{"compound": "tetragonal ordered In₀.₄Al₀.₆Sb", "space_group": "I-4m2", "method": "DFT-r2SCAN", "hole mass (harmonic mean over directions) [m_e]": 0.146, "shear modulus (Hill average) [GPa]": 27.98, "Young's modulus (Hill average) [GPa]": 70.94, "elastic constant C11 [GPa]": 93.96, "elastic constant C12 [GPa]": 21.15}
{"compound": "tetragonal ordered Hf₀.₅Zr₁.₅Pd", "space_group": "P4mm", "system": "under 8 GPa pressure", "method": "DFT-HSE06", "volume [Å³/atom]": 18.8}
{"compound": "orthorhombic ordered Ba₀.₇₅Ca₀.₂₅", "space_group": "Pmm2", "method": "PET-OMAD-S (machine-learned potential)", "volume [Å³/atom]": 53.2}
{"compound": "tetragonal Mo₂TaTiGe₂", "space_group": "P4mm", "method": "PBEsol+SOC", "density of states within about 0.2 eV of the Fermi level [states/eV per atom]": 0.750}
{"compound": "HfScAu8Zn2", "space_group": "P-1", "method": "HSE12s", "volume [Å³/atom]": 17.6}
{"compound": "high-temperature Ru₂Ge₃", "system": "+3% biaxial strain in (001), no Poisson relaxation", "method": "N12-SX", "calculated smallest direct gap [eV]": 0.875, "expt.": "unstrained Ru2Ge3 (tetragonal (high-temperature), P-4c2): band gap = 0.34 eV (high-temperature phase, from resistivity, resistivity vs temperature)"}
{"compound": "alpha-CO", "space_group": "P2₁3", "system": "under 0.5 GPa pressure", "method": "rVV10", "remark": "doubtful: two programs disagree under rVV10", "volume [Å³/atom]": 18.4}
{"compound": "trigonal PSeCl", "space_group": "P3m1", "method": "DFT (LDA)", "hole mass (harmonic mean over directions) [m_e]": 0.690, "shear modulus (Hill average) [GPa]": 23.67, "Young's modulus (Hill average) [GPa]": 58.87, "elastic constant C11 [GPa]": 113.0, "elastic constant C12 [GPa]": 30.04}
{"compound": "GaAl3P3Sb", "space_group": "Cm", "system": "at 2 GPa", "method": "DFT-r2SCAN", "volume [Å³/atom]": 22.0}
{"compound": "monoclinic Pt₂WSnS₄Se₄", "space_group": "C2/m", "method": "DFT-r2SCAN", "density of states within about 0.4 eV of the Fermi level [states/eV per atom]": 0.276}
{"compound": "hexagonal ordered NbSe₀.₇₅S₀.₂₅", "space_group": "P-6m2", "system": "under 5 GPa pressure", "method": "DFT-r2SCAN", "volume [Å³/atom]": 16.9}
{"compound": "monoclinic LiScCaS₃", "space_group": "C2/m", "method": "DFT-r2SCAN", "energy of formation [eV/atom]": -2.15}
{"compound": "cubic Laves phase Co₂Nb", "system": "uniaxial strain ε = +3% along [111]", "method": "DFT-PBEsol", "volume [Å³/atom]": 12.4, "expt.": "unstrained Co2Nb (Fd-3m): volume = 12.95 Å³/atom (diffraction)"}
{"compound": "zircon VLuO₄", "system": "(001) biaxial strain, ε = +0.8%", "method": "DFT-r2SCAN", "volume [Å³/atom]": 12.9, "expt.": "unstrained VLuO4 (I41/amd): volume = 12.80 Å³/atom (298 K, diffraction)"}
{"compound": "rhombohedral ordered PbS₀.₂Se₀.₄Te₀.₄", "space_group": "R-3m", "method": "PET-OMat-S (machine-learned potential)", "energy of formation [eV/atom]": -0.49}
{"compound": "orthorhombic ordered Mg₀.₂₅Zn₀.₇₅Te₀.₇₅Se₀.₂₅", "space_group": "Amm2", "method": "DFT-HSE06", "transverse speed of sound in a polycrystal [km/s]": 2.045, "elastic Debye temperature [K]": 222.4}
{"compound": "rhombohedral TlNaS₂", "space_group": "R3m", "method": "DFT-PBEsol", "remark": "without LO-TO splitting", "top optical phonon [cm-1]": 257}
{"compound": "MgLaScIn", "space_group": "F-43m", "method": "DFT-PBEsol", "phonon-limited resistivity at 300 K [μΩ cm]": 60.8}
{"compound": "rhombohedral MoS₂", "space_group": "R-3m", "method": "r2SCAN+rVV10", "density of states within about 0.4 eV of the Fermi level [states/eV per atom]": 0.441, "highest zone-centre vibration of the computed cell [cm⁻¹]": 401.2}
{"compound": "monoclinic Nb₂MgO₆", "space_group": "C2/m", "method": "DFT-PBEsol", "remark": "without LO-TO splitting", "top optical phonon [cm-1]": 853, "expt.": "Nb2MgO6 (Pbcn): highest zone-centre phonon = 906.8 cm⁻¹ (powder, doped, Raman)"}
{"compound": "hexagonal Rh", "space_group": "P6₃/mmc", "system": "(0001) biaxial strain, ε = -1%", "method": "vdW-DF2", "volume [Å³/atom]": 15.1, "expt.": "unstrained Rh (Fm-3m): volume = 13.75 Å³/atom (diffraction)"}
{"compound": "Pb4CdS4Se", "space_group": "R3m", "method": "DFT-r2SCAN", "energy of formation [eV/atom]": -0.68}
{"compound": "tetragonal ordered Na₀.₅Li₁.₅Se", "space_group": "P-4m2", "system": "at the lattice parameters of NaLi₃Te₂", "method": "DFT-PBEsol", "mean distance to the nearest neighbour [Å]": 2.873, "mean distance from the Se site to its 8 nearest neighbours [Å]": 2.895}
{"compound": "monoclinic ordered MoSSe₀.₅Te₀.₅", "space_group": "Cm", "system": "(100) biaxial strain, ε = +1%", "method": "r2SCAN+D3(BJ)", "longest distance from S to its first shell of neighbours [Å]": 2.428, "strain normal to the (100) plane [%]": -0.614}
{"compound": "tetragonal Zn₄CoMn", "space_group": "P4/mmm", "system": "uniaxial strain ε = -3% along [100]", "method": "WC", "calculated band gap [eV]": 0.00}
{"compound": "tetragonal Ni₂CuMo", "space_group": "I-4m2", "method": "r2SCAN+rVV10", "energy of formation [eV/atom]": 0.15}
{"compound": "Li6BiSb", "space_group": "P4/mmm", "method": "DFT-HSE06", "remark": "doubtful: it includes the strain energy of another functional's geometry", "energy of mixing from Li3Sb and Li3Bi in the Fm-3m structure [meV/atom]": 1.287}
{"compound": "GaS", "space_group": "R-3m", "system": "-0.5% uniaxial strain along [0001]", "method": "r2SCAN+D3(BJ)", "volume [Å³/atom]": 21.4, "expt.": "unstrained GaS (P63/mmc): volume = 21.57 Å³/atom (diffraction)"}
{"compound": "Pb2ZnI6", "space_group": "P-31m", "method": "r2SCAN+rVV10", "remark": "doubtful: it includes the strain energy of another functional's geometry", "energy of formation [eV/atom]": -0.92}
{"compound": "RbNaBe2P2", "space_group": "P4mm", "method": "AFQMC", "cohesive energy [eV/atom]": 3.154}
{"compound": "trigonal ordered Cs₀.₅Li₂.₅Bi", "space_group": "P3m1", "method": "PET-MAD-S 1.6 (machine-learned potential)", "energy of formation [eV/atom]": -0.58}
{"compound": "BeCdSn2Bi4", "space_group": "I-4", "method": "DFT-r2SCAN", "lattice constant a [Å]": 6.474, "lattice constant c [Å]": 13.14, "density [g/cm³]": 7.206, "mean distance to the nearest neighbour [Å]": 2.691}